1. MgZnCdHgSe4 (Pm): DFT-PBE (remark: doubtful) hole effective mass (harmonic mean over directions) 0.608 m_0
2. orthorhombic tridymite (SiO2) (C2221), (110) surface, 4.4 Å film: DFT-PBEsol electron affinity χ 3.05 eV; vs experiment: SiO2 (phase not stated): electron affinity = 0.9 eV
3. (010) ordered TaW0.5Mo1.5 surface (Amm2), slab thickness = 4.6 Å: DFT-PBE specific surface energy 2.69 J m⁻²
4. MgCdAl4S8 (F-43m): DFT-PBE formation enthalpy -1.07 eV per atom
5. rubidium hexafluoroarsenate (RbAsF6) (R-3), (11-20)-oriented surface, slab thickness = 11.4 Å: DFT (LDA) (remark: doubtful: it includes the strain energy of another functional's geometry) specific surface energy 0.34 J m⁻²
6. PtTe (R-3m), sheet, 3 monolayers: DFT (LDA) E_vac − EF 4.82 eV
7. (100) ordered K0.4Na0.6Cl surface (I4/mmm), slab thickness = 8.4 Å: PBE+D3 electron affinity χ 1.70 eV
8. NbSe2 (P63/mmc), sheet, 2 layers: PBE+D3(BJ) average DOS within approximately ±0.2 eV of the Fermi level 0.892 states/eV per atom
9. Ga5AlAs6 (R3), neutral As-on-Ga antisite (site 1 of 3), 24-atom cell, from the pure elements: r2SCAN+rVV10 (remark: doubtful: it includes the strain energy of another functional's geometry) E_form 2.27 eV
10. BAlN2 (P3m1), (11-20) surface, 7.1 Å film: DFT-HSE06 calculated Eg (direct) 3.580 eV
11. Pb5Se3Te2 (C2/m), (110) surface, 8.3 Å film: DFT-PBEsol electron affinity χ 3.81 eV
12. ordered Sn0.75Si0.25 (P-4m2): DFT-PBE ρ_calc 4.993 g/cc, average distance from each atom to its closest neighbor 2.711 Å, mean interatomic distance between silicon and its 4 nearest neighbouring atoms 2.672 Å, mean interatomic distance between tin and its 4 nearest neighbouring atoms 2.776 Å
13. HfMoN2 (P-6m2), neutral v_Mo center, 36-atom simulation cell: DFT-PBE average nearest-neighbor outward relaxation at the defect site 0.150 Å, max. displacement of host atoms 0.284 Å
14. TaNbC (P3m1): MACE-MPA-0 (machine-learned potential) C44 80.13 GPa
15. alpha-tantalum hemicarbide: DFT-r2SCAN average DOS within approximately ±0.2 eV of the Fermi level 0.225 states/eV per atom, average band velocity magnitude at EF 5.044 10⁵ m/s
16. cupric oxide (CuO) (P4_2/mmc), (101)-oriented surface, slab thickness = 7.7 Å: DFT-PBE E_vac − EF 5.39 eV; vs experiment: CuO (C2/c): work function = 5.34 eV (photoemission)
17. Zn6S4SeTe (P3m1), neutral S_i center, 36-atom simulation cell: PBE+D3(BJ) calculated max. energy gap near EF 0.827 eV, calculated energy separation between the highest filled and lowest empty states 0.827 eV
18. Ca2NH (P-3m1), (11-20) surface, 5.3 Å film: DFT-PBE calculated Eg (direct) 0.777 eV
19. (111) fcc cobalt surface, slab thickness = 8.1 Å: DFT-PBE E_vac − EF 4.99 eV; vs experiment: Co (fcc, Fm-3m): work function = 5 eV
20. (11-20) wurtzite indium antimonide surface, slab thickness = 9.4 Å: MS2 electron affinity χ 3.81 eV; vs experiment: InSb (F-43m): electron affinity = 4.59 eV
21. H2Cd2O2BrCl (P3m1), (11-20) surface, 9.2 Å film: DFT-PBEsol geometric slab thickness excluding atomic radii 8.589 Å, shortest nearest-neighbor distance 0.977 Å
22. BiSbTe3 (Cm), neutral Bi vacancy (site 2 of 3), 40-atom cell, from the pure elements: r2SCAN+D4 (remark: doubtful: it includes the strain energy of another functional's geometry) E_form 1.86 eV
23. L12 TiPt3 (Pm-3m), (111) surface, 4.5 Å film: PET-OMat-S (machine-learned potential) specific surface energy 1.52 J m⁻²
24. KLaTi2O6 (P4/mmm), neutral v_La center, 40-atom simulation cell: vdW-DF2 (remark: doubtful: the moment doesn't fit the electron count, so bands are partly filled on this k-mesh) M_tot per cell 1.384 Bohr magnetons, largest local magnetic moment (spin contribution) 0.100 Bohr magnetons